First-principles data

Formula, Symmetry, Case, experiment, Method, Remark, Result
wurtzite SiGe, "P63mc, #186", "(11-20) slab, 5.9 Å film, hydrogen-capped", -, PBEsol, -, surface energy relative to the bulk and H2 molecules 0.264 J/m²
Sc2GaPO7, "Cm, #8", -, -, PBE, doubtful: it includes the strain energy of another functional's geometry, energy of mixing from Ga3PO7 and Sc3PO7 in the R3m structure 4.474 meV/atom
Ta3Ge4Si2, "C222, #21", -, -, r2SCAN, -, density of states within about 0.2 eV of the Fermi level 0.353 states/eV per atom
CsNiCl3-type CsCdBr3, -, "(10-10) slab, 13.2 Å film", -, revTPSS, doubtful: it includes the strain energy of another functional's geometry, surface energy 0.1 J/m2
BiSbTe3, -, "neutral Sb-on-Te antisite (next to 4 Bi and 2 Sb) in a sheet, 20-atom cell", -, PBEsol, doubtful, net spin moment of the cell 0.308 μB; largest spin moment on one atom 0.030 μB
In2Ga2AlP5, R3m, "(11-20) surface, 7.9 Å film", -, SevenNet-l3i5 (machine-learned potential), -, surface energy 0.6 J/m2
Ga3Al2P2As3, "R3m, #160", -, -, PET-OMat-S (machine-learned potential), -, volume 23 Å³/atom
rock-salt SnSe, Fm-3m, -, "a = 6.02 Å (cF8); SnSe (orthorhombic distorted rock salt, Pnma): density = 6.18 g/cm³ (300 K)", PBEsol, -, lattice constant a 5.941 Å; density 6.262 g/cm³; mean distance to the nearest neighbour 2.970 Å; mean distance from Se to its 6 nearest neighbours 2.970 Å
trigonal Se, "P3221, #154", "I_Se, 1 in 27", -, PBE+D3(BJ), -, substitution energy 0.5 eV
Ga4AlAs5, I-4, -, -, PET-OMat-S+D3(BJ) (machine-learned potential), -, bulk modulus 68 GPa
SrPd2Ge2, "Fmmm, #69", -, -, PBEsol, -, density of states within about 0.4 eV of the Fermi level 0.537 states/eV per atom
InGa3Al2As2N4, Cm, -, -, PBE, -, density of states within about 0.4 eV of the Fermi level 0.125 states/eV per atom; energy of mixing from InGa3Al2N6 and InGa3Al2As6 in the Cm structure 238.1 meV/atom
ilmenite-type MgGeO3, "R-3, #148", "Ag_Mg, 1 in 8", -, AM05, doubtful: it includes the strain energy of another functional's geometry, substitution energy 6.8 eV
HfZrCN, "Pmn21, #31", "(100) slab, 9.7 Å film", -, MACE-MPA-0 (machine-learned potential), -, surface energy 2.7 J/m2
B1 HfN, -, "(110) slab, 9.6 Å film", -, LDA, doubtful: it includes the strain energy of another functional's geometry, surface energy 3.3 J/m2
Au2AgPd, "P-6m2, #187", "(11-20) slab, 8.7 Å film", -, PBE, -, mean distance to the nearest neighbour 2.788 Å; distance between the film's outermost nuclei 7.254 Å; shortest distance between two atoms 2.709 Å
FePtSi4, "R-3m, #166", -, -, PET-OMat-S (machine-learned potential), -, elastic constant C44 55.94 GPa; Poisson's ratio (Hill average) 0.363; longitudinal speed of sound in a polycrystal 5.554 km/s; transverse speed of sound in a polycrystal 2.573 km/s; elastic Debye temperature 354.0 K
MoSi3C4, P3m1, -, -, PET-MAD-S 1.6 (machine-learned potential), -, volume 11 Å³/atom
CsAlO2, "Fd-3m, #227", "Zn_Al, 1 in 8", -, LDA, -, substitution energy 6.6 eV
Ga3Al5N3As5, "Cm, #8", "V_Ga^{0} (next to 2 As and 2 N), 32-atom cell", -, PBEsol, -, mean outward shift of the defect site's first shell of neighbours -0.120 Å; largest shift of a host atom 1.004 Å
Sc2TiSiO7, "Cm, #8", -, -, revTPSS, doubtful, mean electron mass 3.62 m_e
Mn2NiAu, "P4/mmm, #123", -, -, LDA, -, density of states within about 0.2 eV of the Fermi level 0.791 states/eV per atom; mean Fermi velocity 3.878 10⁵ m/s; spin polarisation near the Fermi level -61.16 %; largest spin moment on one atom 3.418 μB
Al3PAsSb, "P3m1, #156", "V_Al^{0} (next to 3 As and 1 Sb), 24-atom cell", -, PBEsol, doubtful, net spin moment of the cell 0.296 μB; largest spin moment on one atom 0.017 μB
CoNi3Si4, "Pm, #6", "Ge_Si (site 3 of 4), 1 in 16", -, PBE, -, density of states within about 0.4 eV of the Fermi level 0.291 states/eV per atom
4H-SiC, "P63mc, #186", "(10-10) slab, 10.7 Å film, hydrogen-capped", -, LDA, -, ionization energy 5.1 eV
BiSbSe2Te, R3m, "sheet, 3 layers", "bulk BiSbSe2Te (tetradymite solid solution, R-3m): band gap = 0.3 eV (77 K, scanning tunneling spectroscopy)", HSE06@PBE, -, theoretical band gap 0.9 eV
SrCd2Sb2, -, "(11-20) film, about 9 Å thick", -, PBEsol, -, lattice constant a 7.737 Å; lattice constant b 8.151 Å; mean distance to the nearest neighbour 2.924 Å; height between the outermost atoms 7.522 Å
ZnSiN2, "R3m, #160", -, -, PBE, -, mean electron mass 0.20 m_e
BaAlSi, P-6m2, "(11-20) surface, 4.3 Å film", -, r2SCAN, doubtful, density of states within about 0.2 eV of the Fermi level 1.171 states/eV per atom
monoclinic BiSbO4, -, "Pb_Bi, 25% Pb", -, HSE06@PBE, -, theoretical widest gap near the Fermi level 2.347 eV; theoretical gap between filled and empty levels 0.799 eV; net spin moment of the cell 0.999 μB; largest spin moment on one atom 0.193 μB
1T-PtSSe, -, "two-dimensional crystal, 2 layers", -, rev-vdW-DF2, doubtful, electron affinity 5.5 eV
InGaMgO4, R3m, "(11-20) surface, 6.8 Å film", -, MACE-MPA-0 (machine-learned potential), -, surface energy 1.1 J/m2